DFT results

1. rock-salt HfN (Fm-3m): DFT (PBEsol) volume per atom 11.4 Å3/atom [measured: volume 11.53 Å³/atom (diffraction)]